Within r2SCAN meta-GGA, a (1 0 1̄)-oriented Ta₂LaO₆ surface (C2/m, no. 12) is found to have a surface energy σ of 0.96 J m-2.

Within HSE06 hybrid DFT, CaCs₂Cl₄ (Pnma, no. 62) is found to have a calculated min. direct gap of 6.07 eV.

Ir₄Sr₅NaO₁₈ (P1, no. 1) was studied in r2SCAN meta-GGA, where its atomic volume equals 14.4 Å3/atom.

Sc₂GeSe (P6₃/mmc, no. 194) was studied in r2SCAN meta-GGA, where its B0 equals 81 GPa.

Zn2TeS (R3m) was studied in r2SCAN meta-GGA, where its atomic volume equals 24.0 Å3/atom.

Si₈Sb₃As₈ (P3̄, no. 147) was studied in HSE06 hybrid DFT, where its calculated min. direct gap equals 0.71 eV and its calculated Eg (with SOC) equals 0.63 eV.

VCoCuO₆ (P2₁, no. 4) was studied in r2SCAN meta-GGA, where its magnetization M equals 0.00 Bohr magnetons per atom.

WCrBi₄O₁₂ (C2, no. 5) was studied in r2SCAN+U (remark: the crystal is unstable), where its ΔE for O₂ release equals -3.84 eV per molecule.

TcRe₃C₂ (Pmn2₁, no. 31) was studied in r2SCAN meta-GGA, where its volumetric mass density equals 16.45 g/cm^3, its signed distance to the hull of all other phases (positive above) equals -4 meV per atom, its crystal binding energy relative to isolated atoms equals 7.44 eV/atom and its total density of states (TDOS) at EF equals 0.25 per eV per atom.

Within HSE06 hybrid DFT, Cu2GaAlTe4 (Pmn21) is found to have a calculated bandgap energy of 1.25 eV. Experimentally, Cu2GaAlTe4 (alloy, I-42d) has a band gap of 1.42 eV (nanostructure).

Within r2SCAN meta-GGA, the (001) surface of Y3GeTe2 (I4/mmm) is found to have a WF of 3.14 eV.

Within r2SCAN+D4, Bi₃Sb (R3̄m, no. 166) is found to have a shear modulus μ of 16 GPa and an elastic modulus of 42 GPa.